Formula, Symmetry, System, Theory, Remark, Result, experimental value
ScInN2, R-3m, -, TPSS, -, E_f -0.9 eV per atom, -
trigonal Mo3ReS5Se3, P3m1, +2.4% uniaxial strain along [11-20], GFN1-xTB (tight binding), doubtful: it relaxed to a cell whose proportions differ from the given one's by over 8%, average volume per atom 19 Å3/atom, -
tetragonal Ba2ZrTiO6, P4/mmm, +0.8% uniaxial strain along [001], rigid-ion Morse (force field), -, energy difference ΔE with respect to the unstrained lattice 0.676 meV atom⁻¹; uniaxial stress (tension positive) 1.936 GPa, -
rhombohedral Ga4TeSe2S, R3m, -, PBE+D3(BJ), -, mass density 4.954 g/cm³; mean nearest-neighbour distance 2.468 Å; lattice constant a 3.813 Å; length of lattice vector c 47.64 Å; average nearest-neighbor distance at the 4-coordinate Ga site 2.485 Å, -
NaLiTaNbO6, R3, -, r2SCAN meta-GGA, -, theoretical smallest direct gap 3.505 eV, -
hexagonal ordered Ta0.5Nb0.5N, P-6m2, -1.2% biaxial strain in the (0001) plane, DFT-LDA, -, DOS within ~0.2 eV of EF 0.075 states/eV per atom, -
GeO2, C2/c, "+1.6% biaxial strain in the (001) plane, other dimensions held", DFT (PBE), doubtful, mh* (harmonic average over directions) 7.518 m_e, -
rhombohedral ScInO3, R3c, +1.5% biaxial strain in the (10-10) plane, DFT (PBEsol), -, average volume per atom 12 Å3/atom, -
rhombohedral ordered GeS0.5Se0.5, R-3m, at 2 GPa, PET-OMAD-S (machine-learned potential), without LO-TO splitting, top zone-centre optical mode 195 cm⁻¹, -
CePd2Si2, I4/mmm, -1.6% biaxial strain in the (001) plane, PW91, doubtful: it includes the strain energy of another functional's geometry, energy difference ΔE with respect to the unstrained lattice 14.54 meV atom⁻¹, -
monoclinic CdP4, P21/c, -, HSE06 hybrid DFT, "doubtful: the step to a band edge, which was taken from another method's bands, may not hold here", theoretical bandgap 0.9 eV, "optical gap = 1.0 eV (monoclinic, polycrystal, 300 K, optical absorption edge)"
monoclinic SiGeN2O, P21, -, r2SCAN meta-GGA, doubtful, mh* (harmonic average over directions) 2.110 m_e, -
Hg6SeTe5, Cm, -, PET-MAD-S 1.6 (machine-learned potential), -, E_f -0.2 eV per atom, -
wurtzite CdSe, -, -, DFT (PBE), -, average volume per atom 30 Å3/atom, volume = 28.05 Å³/atom (diffraction)
orthorhombic CuZr, Cmcm, -, DFT (PBE), -, mass density 7.276 g/cm³; mean nearest-neighbour distance 2.657 Å; lattice constant a 3.239 Å; b 10.53 Å; length of lattice vector c 4.141 Å; shortest Cu–X distance (X any atom) 2.544 Å, CuZr (amorphous): density = 7.3 g/cm³ (metallic glass)
alpha-quartz SiO2, -, at 8 GPa, DFT (PBEsol), -, relative volume change -14.96 %, -